Bi3SbSe2Te4 (Pm), (010) plane strained biaxially by +1%
functional: HSE06+D3
theoretical E_g^dir: 0.650 eV

Y3Sc3B2N8 (R3m)
functional: HSE06
theoretical E_g^dir: 1.706 eV

Pb2LaBiO6 (C2/m)
functional: SOGGA
theoretical E_g^dir: 1.620 eV

C8H16N2O8S2 (P-1), under 6 GPa
functional: HSE06+D3(BJ)
theoretical E_g^dir: 4.347 eV

CaSnSb2O8 (C2/m), in the CaSnAs2O8 lattice
functional: HSEsol
theoretical E_g^dir: 3.006 eV

C14H14N4O4 (P-1), under 2 GPa
functional: r²SCAN+D3(BJ)
theoretical E_g^dir: 1.893 eV

cesium arsenate (Cs3AsO4) (Imm2)
functional: B1WC
theoretical E_g^dir: 4.788 eV

BaCaCdSb2 (Cmc21)
functional: HSE06
theoretical E_g^dir: 1.079 eV

InGa3AsSb3 (Amm2)
functional: MN15
remark: doubtful: the k-mesh, or the interpolation on it, may be too coarse
theoretical E_g^dir: 0.430 eV

Tl2SnCl6 (Fm-3m)
functional: HSE06@PBE
theoretical E_g^dir: 3.654 eV

Si3As4 (P-43m), uniaxial strain ∥ [111]: -1.5%
functional: r2SCAN
theoretical E_g^dir: 0.646 eV

wurtzite zinc selenide
functional: r²SCAN-L
theoretical E_g^dir: 1.659 eV
experiment: band gap 2.8 eV (wurtzite, 300 K, direct)

lonsdaleite (carbon)
functional: PBE0
theoretical E_g^dir: 7.082 eV
experiment: C (diamond, Fd-3m): smallest direct gap 7.3 eV

Na2MnSiSe4 (P-4), +0.5% biaxial strain in the (100) plane
functional: GW (G₀W₀@r²SCAN)
theoretical E_g^dir: 3.173 eV

barium indate (Ba2In2O5) (Ima2), uniaxial strain ∥ [010]: +2%
functional: TASK
theoretical E_g^dir: 2.279 eV
experiment: Ba2In2O5 (Ima2): optical gap 2.94 eV (at an unstated temperature, by diffuse reflectance spectroscopy, on a polycrystal)

C16H15 (P-1), under 2 GPa
functional: DD-RSH-CAM
theoretical E_g^dir: 2.373 eV

Sr2Zn2As3 (C2/m), -3.6% biaxial (001) strain at constant perpendicular cell length
functional: HSE06
theoretical E_g^dir: 0.664 eV

CoRh3Sb4S4 (R3), in the CoRh3As4S4 lattice
functional: LC-ωPBE
theoretical E_g^dir: 6.208 eV

MgCd2Zn3S6 (P3m1), (11-20) plane strained biaxially by +2%
functional: TM
theoretical E_g^dir: 1.414 eV

N (Immm)
functional: r²SCANh
theoretical E_g^dir: 9.210 eV
median optical excitation energy: 13.22 eV
experiment: N2 (Pa-3): optical gap 8.5 eV (film, 6 K, VUV absorption)

Cd3STe2 (Imm2), (001) plane strained biaxially by -2%
functional: HSE06
theoretical E_g^dir: 1.095 eV

ordered In0.5Ga0.5P (P3m1)
functional: GW (G₀W₀@PBE)
theoretical E_g^dir: 1.410 eV
experiment: In0.5Ga0.5P (alloy, F-43m): band gap 1.98 eV

Cd3Zn2Se2Te3 (Imm2)
functional: r²SCANh
theoretical E_g^dir: 1.579 eV

cinnabar-type HgSe (P3221), +1.2% shear strain between [11-20] and [1-100]
functional: evGW@r²SCAN
theoretical E_g^dir: 1.749 eV
median optical excitation energy: 4.518 eV
experiment: unstrained HgSe (F-43m): band gap 0.0 eV (zero-gap material)

LiYTi2O6 (R3)
functional: r²SCAN+rVV10
theoretical E_g^dir: 3.664 eV

PbGaBO4 (Pnma)
functional: evGW0@PBEsol
theoretical E_g^dir: 4.815 eV

Sr6AsP2At3 (C2/m), uniaxial strain ∥ [100]: +1%
functional: HSE06
theoretical E_g^dir: 2.218 eV

MgAg2ZrSe4 (I-4), +2.4% biaxial strain in the (001) plane
functional: M06-SX
theoretical E_g^dir: 3.425 eV
hole effective mass m_h* harmonically averaged over directions: 1.025 m₀

SiHBr3 (P63), under 8 GPa
functional: LDA
theoretical E_g^dir: 3.375 eV

α-tin monoselenide (Pnma), uniaxially strained by +1.5% along [001], zero transverse strain
functional: rev-vdW-DF2
theoretical E_g^dir: 0.780 eV
experiment: unstrained SnSe (orthorhombic layered, Pnma): smallest direct gap 1.06 eV (single crystal, 300 K, spectroscopic ellipsometry)

NaSO4 (P-1)
functional: WC
theoretical E_g^dir: 4.307 eV

carbon dioxide (CO2) (P42/mnm)
functional: HSE06+D3
theoretical E_g^dir: 8.741 eV
hole effective mass m_h* harmonically averaged over directions: 3.437 m₀
median optical excitation energy: 11.38 eV